First-principles data

Cd1 Mn1 O2 (R-3m, #166) by MACE-MPA-0 (machine-learned potential) (remark: not the ground state) -> lowest zone-centre optic mode frequency (negative when imaginary) 123.4 cm^-1
Ge3 Si1 Sn2 (Imm2, #44), -1% (001) biaxial strain by PBEsol -> average volume per atom 25.7 A^3/atom
TaInS2 (P-6m2) by r2SCAN+SOC -> D(E) averaged from about 0.2 eV below to about 0.2 eV above E_F 0.302 states/eV per atom, ⟨v_F⟩ 5.318 10⁵ m/s
ZrGeO4 (P321), at 0.5 GPa by SCAN -> computed E_g 4.58 eV
Ge2SeTe, sheet by rev-vdW-DF2 -> electron affinity 3.84 eV
Ge3Sn (P-3m1) by PET-MAD-S 1.6 (machine-learned potential) -> average volume per atom 26.1 A^3/atom
MnP-type PdGe, -1% axial strain in the [100] direction by PBE -> average volume per atom 16.5 A^3/atom [experiment: unstrained PdGe (Pnma): volume = 15.75 Å³/atom (diffraction)]
ilmenite CdSnO3, same cell size and shape as CaSnO3 by optB88-vdW -> electron effective mass 0.17 m_0
ordered Zr0.25Ti0.75O2 (P1, #1), +1% (001) biaxial strain by rigid-ion Morse (force field) (remark: doubtful) -> energy difference ΔE with respect to the unstrained lattice 1.785 meV per atom, ⟨σ_∥⟩ (tension positive) 2.345 GPa
Cu1 Mn1 O2 (P-1, #2), same cell size and shape as NaMnO2 by r2SCAN -> D(E) averaged from about 0.4 eV below to about 0.4 eV above E_F 0.276 states/eV per atom
Pb1 S1 Se1 Zn1 (P3m1, #156) by PET-MAD-S 1.6 (machine-learned potential) -> enthalpy of formation -0.65 eV/atom
ilmenite-type MgSnO3 (R-3, #148) by GW (G0W0@PBEsol) -> computed E_g (direct) 4.746 eV
Nb1 O8 Rb3 (I-42m, #121) by PBEsol -> average volume per atom 16.6 A^3/atom
C3Si2 (R3m), -3% biaxial strain in the (11-20) plane, other dimensions held by MEAM (force field) -> energy difference ΔE with respect to the unstrained lattice 19.94 meV per atom, ⟨σ_∥⟩ (tension positive) -15.03 GPa
ordered TaSi0.75Ge0.25 (Pmmm, #47) by rev-vdW-DF2 -> D(E) averaged from about 0.2 eV below to about 0.2 eV above E_F 0.424 states/eV per atom
Pd (Fm-3m) by PBEsol -> D(E) averaged from about 0.2 eV below to about 0.2 eV above E_F 2.123 states/eV per atom, ⟨v_F⟩ 2.967 10⁵ m/s